Computed values

According to WC, AlAs$_{2}$In$_{2}$Sb (Imm2) has a formation enthalpy of -0.2 eV per atom.
According to DFT (LDA), NaLiS2 (P63/mmc) has a formation enthalpy of -1.0 eV per atom.
At the DFT (PBEsol) level, MgV2O6 (C2/m) (-1.6% uniaxial strain along [100]) shows a longest Mg bond length in the first coordination shell of 2.190 angstrom and a mean ε$_{trans}$ of 0.041 %.
According to DFT (PBE), Ge$_{2}$MnMo (P2$_{1}$) (biaxial ε$_{∥}$ = +2%, (001) plane) has a magnetization M of 0.7 μ_B/atom.
At the rev-vdW-DF2 level, AsAuClIn (P3m1) shows an a of 4.340 angstrom, a cell parameter along the c axis of 7.310 angstrom, a D$_{calc}$ of 5.878 g/cm^3 and an average distance from each atom to its closest neighbor of 2.629 angstrom.
At the DFT (r2SCAN) level, PbBiSbTe4 (I-4m2) (at 2 GPa) shows a theoretical energy band gap of 0.0 eV.
Experimentally, AlN (P63mc) has a shear modulus of 130 GPa, a Young's modulus of 308 GPa (ceramic, 298 K, dense), a C11 of 410 GPa, a C12 of 148.5 GPa (single crystal, 300 K) and a C13 of 100 GPa. According to DFT (PBE), aluminium nitride has a VRH shear modulus G of 120.5 GPa, a modulus of elasticity (Hill average) of 299.3 GPa, an elastic stiffness c11 of 372.9 GPa, an elastic stiffness c12 of 127.3 GPa and an elastic stiffness c13 of 97.30 GPa.
At the DFT (PBEsol) level, SrCa3F8 (Pm-3m) (+2% uniaxial strain along [111]) (remark: without LO-TO splitting) shows a highest optical phonon frequency at Γ of 390 1/cm.
According to DFT (r2SCAN), C$_{3}$O$_{8}$Si (C2) (remark: doubtful: it includes the strain energy of another functional's geometry) has a formation enthalpy of -1.4 eV per atom.
At the MACE-MPA-0 (machine-learned potential) level, LuO$_{8}$ScTa$_{2}$ (P2) (biaxial ε$_{∥}$ = -1.6%, (001) plane) shows a ΔE vs. the undeformed cell of 5.435 meV atom⁻¹ and a ⟨σ$_{∥}$⟩ (tension positive) of -4.513 GPa.
According to WC, Ba$_{2}$O$_{6}$TiZr (Amm2) has a theoretical lowest direct bandgap of 2.303 eV.
According to DFT (PBEsol), BaO$_{6}$SrZr$_{2}$ (P4/mmm) (biaxial ε$_{∥}$ = +1.5%, (001) plane) has an electron effective mass of 0.50 m_0.
At the DFT (PBE) level, Sc3AlN4 (R-3m) (-0.75% biaxial strain in the (10-10) plane) shows a V/N of 11 Å³ per atom.
Measurements on Mg2SiO4 (forsterite, Pnma) find a band gap of 7.8 eV. At the HSE06@PBE level, Mg2SiO4 (Fd-3m) shows a theoretical energy band gap of 6.9 eV.
At the vdW-DF2 level, CoNi$_{3}$Si$_{8}$ (Pmmm) (biaxial ε$_{∥}$ = -1.5%, (001) plane) shows a theoretical energy band gap of 0.0 eV.
According to DFT (LDA), SSe$_{3}$TeZn$_{5}$ (Imm2) (remark: doubtful: it includes the strain energy of another functional's geometry) has a formation enthalpy of -0.6 eV per atom.